Calculated properties

## chalcopyrite AgGaSe2
HSEsol results
length of lattice vector a: 5.941 Å
lattice parameter c: 10.950 Å
experiment: a = 5.985, c = 10.9 Å (chalcopyrite, 298 K)

## AlO3Sm (Pnma)
HSE06 results
length of lattice vector a: 5.299 Å
b lattice parameter: 7.460 Å
lattice parameter c: 5.271 Å
experiment: a = 5.29, b = 7.474, c = 5.291 Å (diffraction, on the paper's own axes)

## CInTi2 MAX phase
RPBE results
length of lattice vector a: 3.167 Å
lattice parameter c: 14.346 Å
experiment: a = 3.133, c = 14.1 Å (211 MAX phase, hexagonal, powder, 300 K, synchrotron XRD)

## cubic BaO3Zr (Pm-3m)
PBEsol results
length of lattice vector a: 4.182 Å
experiment: a = 4.193 Å (cubic perovskite)

## I3PbTl (Cmcm)
r2SCAN+D3 results
length of lattice vector a: 4.629 Å
b lattice parameter: 15.022 Å
lattice parameter c: 11.832 Å
experiment: a = 4.625, b = 14.885, c = 11.857 Å (diffraction, on the paper's own axes)

## HoIr2 (Fd-3m)
r2SCAN results
length of lattice vector a: 7.510 Å
experiment: a = 7.49 Å (diffraction)

## α-BeCl2 (Ibam)
AM05 results
remark: it relaxed far from the starting structure
length of lattice vector a: 7.970 Å
b lattice parameter: 14.562 Å
lattice parameter c: 5.219 Å
experiment: a = 5.285, b = 9.807, c = 5.227 Å (diffraction, on the paper's own axes)

## cubic TeZn
MS2 results
length of lattice vector a: 6.070 Å
experiment: a = 6.103 Å (cubic)

## Bi2Rb (Fd-3m)
revTPSS results
length of lattice vector a: 9.547 Å
experiment: a = 9.586 Å (cubic MgCu2-type Laves phase, time-of-flight neutron powder diffraction)

## tetragonal Be12Ti
rev-vdW-DF2 results
length of lattice vector a: 7.311 Å
lattice parameter c: 4.132 Å
experiment: a = 7.35, c = 4.19 Å (D2b, alternative cell to larger D2a cell)

## Ca(OH)2 (P-3m1)
PBEsol results
length of lattice vector a: 3.561 Å
lattice parameter c: 4.766 Å
experiment: a = 3.593 Å (portlandite, cadmium iodide type)

## BiErO9W2 (Pnma)
vdW-DF3-opt2 results
length of lattice vector a: 31.977 Å
b lattice parameter: 5.646 Å
lattice parameter c: 3.924 Å
experiment: a = 32.112, b = 5.64, c = 3.958 Å (293 K, diffraction, on the paper's own axes)